DFT results

Formula & Space group & Functional & Volume per atom [A^3/atom] & lab value \\
\hline
CaLa3Sb4 & Pm-3m & r²SCAN & 34.8 & - \\
cesium cadmium arsenide (Cs3Cd4As4) & I4/mmm & r²SCAN & 31.1 & - \\
Ca2NI & P63/mmc & r²SCAN & 22.8 & - \\
intermetallic Rb2Au3Bi & R3m & r²SCAN+rVV10 & 32.0 & - \\
Ni5Be3Si4 & R-3m & r²SCAN & 10.8 & - \\
CdZn2TeO6 & R3 & r²SCAN & 11.3 & - \\
intermetallic CaIn5Sn2 & P4/mmm & r²SCAN & 26.4 & - \\
strontium copper oxide (SrCu2O4) & Fmmm & r²SCAN & 13.9 & - \\
double perovskite Ba2MgWO6 & Fm-3m & HSE & 13.3 & volume 13.32 Å³/atom (diffraction) \\
sodium palladium selenide (Na2PdSe2) & Cmc21 & r²SCAN & 22.5 & - \\
lithium iridium sulfide (LiIrS2) & Fd-3m & r²SCAN & 16.2 & - \\
Cs2Ga18Se19 & P-6 & r²SCAN+rVV10 & 31.3 & - \\
intermetallic Pd2ZrGa & Fm-3m & r²SCAN & 16.5 & - \\
potassium palladium gold hydride (K3Pd2AuH7) & P4/mmm & r²SCAN+rVV10 & 12.6 & - \\
GeO2 & I-42d & r²SCAN & 16.0 & GeO2 (P42/mnm): volume 9.26 Å³/atom (diffraction) \\
Ca2BeAsP & Cmc21 & HSE & 22.1 & - \\